Calculated properties

At the DFT (PBEsol) level, tetragonal Hf2O9Sr3Zr (#123) (under biaxial strain of +3% in the (001) plane) shows a total energy per atom referenced to zero strain of 28.11 meV/atom and a mean biaxial stress (tension positive) of 10.38 GPa.
According to PET-OMat-S (machine-learned potential), orthorhombic Fe2Mn2Ni (#42) (remark: without LO-TO splitting) has a maximum zone-center phonon frequency (no LO-TO splitting) of 295 cm^-1.
According to DFT (PBEsol), CuPt-ordered InGaAs2 (R3m) (-1% biaxial strain in the (0001) plane) has a computed E_gap of 0.00 eV. As measured, unstrained Ga0.5In0.5As (alloy, F-43m) has a band gap of 0.75 eV.
At the DFT (PBE) level, monoclinic N7Nb2Ti5 (#12) (C2/m configuration, 33% heteroatomic pairs) shows a density of states within about 0.4 eV of the Fermi energy of 0.428 states/eV per atom and an energy relative to the C2/m ordering with 48% unlike pairs of 1.125 meV/atom.
According to DFT (PBEsol), BiSbS3 (R3m) (on the lattice of BiSbSe3) has a computed minimum direct energy gap of 0.535 eV.
According to PET-OMat-S (machine-learned potential), rhombohedral CoCuNi2 (#160) ([11-20] axis strained uniaxially by -2.4%) has a total energy per atom referenced to zero strain of 5.306 meV/atom and a uniaxial stress σ (positive in tension) of -6.638 GPa.
According to SCAN, orthorhombic GaInTe2 (#23) (under biaxial strain of +2.4% in the (001) plane) (remark: doubtful: the gap is so narrow that the bands may be crossed or inverted) has a computed minimum direct energy gap of 0.187 eV.
According to DFT (PBE), orthorhombic O2Zr (#60) (applied [100]–[001] shear of +6.75%) has a computed E_gap of 3.61 eV. As measured, O2Zr (phase not stated) has a band gap of 5.8 eV (gate oxide).
At the GFN1-xTB (tight binding) level, monoclinic AsB6N3P2 (#8) (under biaxial strain of +3% in the (001) plane) shows a total energy per atom referenced to zero strain of 27.31 meV/atom and a mean biaxial stress (tension positive) of 15.20 GPa.
According to DFT (PBE), L12 Rh3Ti has a density of states within about 0.2 eV of the Fermi energy of 0.868 states/eV per atom and an average Fermi velocity of 4.192 10⁵ m/s.
According to DFT (PBEsol), Sr2PbZrO6 (P4/mmm) has a mean atomic volume of 14.6 A^3/atom.
At the rev-vdW-DF2 level, monoclinic AsClF4Sn4 (#8) shows an electron effective mass of 0.63 mₑ.
At the PBE+U level, monoclinic FeMg3MnO5 (#8) shows a cell length a of 9.632 Å, a unit-cell parameter b of 4.354 Å, a unit-cell edge length c of 6.777 Å and a conventional unit cell angle β of 134.3 °.
According to DFT (LDA), rhombohedral BeHg3Mg3S7 (#160) (under biaxial strain of +1% in the (0001) plane) has an electron effective mass of 0.12 mₑ.
At the DFT (PBEsol) level, wurtzite AlSb (remark: without LO-TO splitting) shows a maximum zone-center phonon frequency (no LO-TO splitting) of 320 cm^-1. Experiment gives AlSb (F-43m) a highest zone-centre phonon of 319 cm⁻¹ (infrared reststrahlen reflectivity).
At the rVV10 level, orthorhombic B3InP4 (#38) shows a ΔHf of 0.42 eV per atom.